Simulation summary

Experimentally, InSe (P63/mmc) has a highest zone-centre phonon of 227 cm⁻¹ (micro-Raman at room temperature). LDA gives β-indium(II) selenide (#194) (remark: without LO-TO splitting) a highest Γ-point phonon frequency of 229 cm^-1.

GLLB-SC gives Ga<sub>2</sub>B<sub>3</sub>N<sub>3</sub>P<sub>2</sub> (#8) (at 10 GPa) a calculated lowest direct band-gap energy E<sub>dir</sub> of 2.490 eV.

PBEsol predicts that Nb<sub>2</sub>AsP (#44) (+1.5% uniaxial strain along [001]) has a V/N of 16.4 Å³/atom.

Experimentally, unstrained Si3N4 (P63/m) has a volume of 10.39 Å³/atom (200 K, diffraction). PBE predicts that β-trisilicon tetranitride (+2% biaxial strain in the (10-10) plane) has a V/N of 10.9 Å³/atom.